r²SCAN predicts that the point defect V_Sc^{0} in Sc2O2Se [I4/mmm] (45-atom supercell) has a calculated largest energy gap near the Fermi level of 1.898 eV and a calculated energy of the lowest unoccupied state relative to the highest occupied state of 0.000 eV.
LDA gives Hf3ZrS8 [P-3m1] a calculated largest energy gap near the Fermi level of 0.749 eV and a calculated energy of the lowest unoccupied state relative to the highest occupied state of 0.749 eV.
LDA gives TiPBr [P3m1] a calculated largest energy gap near the Fermi level of 1.098 eV and a calculated energy of the lowest unoccupied state relative to the highest occupied state of 1.098 eV.
PBE gives the point defect V_Si^{0} (site 1 of 2) in GeSi3O8 [C2/m] (36-atom supercell) (remark: doubtful: the moment doesn't fit the electron count, so bands are partly filled on this k-mesh) a calculated largest energy gap near the Fermi level of 3.823 eV and a calculated energy of the lowest unoccupied state relative to the highest occupied state of 0.000 eV.
PBEsol gives the point defect V_Al^{0} (site 1 of 3) in InAl3N4 [Cm] (32-atom supercell) (remark: doubtful: the moment doesn't fit the electron count, so bands are partly filled on this k-mesh) a calculated largest energy gap near the Fermi level of 1.329 eV and a calculated energy of the lowest unoccupied state relative to the highest occupied state of 0.000 eV.
LDA gives the point defect I_Se in Sn2S3Se [Imm2] (1 in every 4 substituted) a calculated largest energy gap near the Fermi level of 0.435 eV and a calculated energy of the lowest unoccupied state relative to the highest occupied state of 0.000 eV.
mBJ predicts that the point defect Sn_Al in aluminium antimonide [P3m1] (1 in every 18 substituted) has a calculated largest energy gap near the Fermi level of 0.820 eV and a calculated energy of the lowest unoccupied state relative to the highest occupied state of 0.000 eV. Measurements on undoped AlSb (sphalerite, F-43m) find a band gap of 1.6 eV (298 K).
PBEsol predicts that the point defect Pb_In in CuPt-ordered InGaP2 [R3m] (1 in every 7 substituted) has a calculated largest energy gap near the Fermi level of 0.491 eV and a calculated energy of the lowest unoccupied state relative to the highest occupied state of 0.000 eV. Experiment gives undoped Ga0.5In0.5P (CuPt-ordered, R3m) a band gap of 1.85 eV (298 K, ordered alloy, smallest gap observed).
LDA predicts that the point defect Si_Ge^{0} in SiGe [Pmma] (32-atom supercell) has a calculated largest energy gap near the Fermi level of 0.277 eV and a calculated energy of the lowest unoccupied state relative to the highest occupied state of 0.277 eV. In the lab, Si0.5Ge0.5 (alloy, amorphous) shows an optical gap of 1.45 eV (film, hydrogenated a-Si,Ge:H, about 50 at.% Ge, glow discharge, Tauc plot).
GFN1-xTB (tight binding) gives the point defect P_C in bct carbon [I4/mmm] (1 in every 32 substituted) a calculated largest energy gap near the Fermi level of 4.592 eV and a calculated energy of the lowest unoccupied state relative to the highest occupied state of 0.000 eV. In experiments on undoped C (diamond, Fd-3m), the band gap is 5.4 eV (300 K).
mBJ predicts that the point defect F_O (3-fold site) in SnSiO4 [Cmmm] (1 in every 16 substituted) has a calculated largest energy gap near the Fermi level of 2.864 eV and a calculated energy of the lowest unoccupied state relative to the highest occupied state of 0.000 eV.
PBE predicts that Li2ClI [R-3m] has a calculated largest energy gap near the Fermi level of 3.395 eV and a calculated energy of the lowest unoccupied state relative to the highest occupied state of 3.395 eV.
HSE06 predicts that a neutral Li vacancy in Li2SbNbO6 [R-3] (40-atom cell) has a calculated largest energy gap near the Fermi level of 3.866 eV, a calculated energy of the lowest unoccupied state relative to the highest occupied state of 0.000 eV, a cell spin magnetic moment of 1 μ_B and a highest spin moment of any atom of 0.178 μ_B.
r²SCAN predicts that AlGa3P4 [P-42m] (+2.4% biaxial strain in the (001) plane) has a calculated largest energy gap near the Fermi level of 1.518 eV and a calculated energy of the lowest unoccupied state relative to the highest occupied state of 1.518 eV.
PBE predicts that the point defect V_Sc^{0} (site 2 of 2) in Sc3Y2N5 [I4/mmm] (50-atom supercell) has a calculated largest energy gap near the Fermi level of 0.314 eV and a calculated energy of the lowest unoccupied state relative to the highest occupied state of 0.000 eV.
HSE06 gives SrBiO2Cl [Cmcm] a calculated largest energy gap near the Fermi level of 4.510 eV and a calculated energy of the lowest unoccupied state relative to the highest occupied state of 4.510 eV. When SrBiO2Cl (Cmcm) is measured, the band gap is 3.5 eV (powder).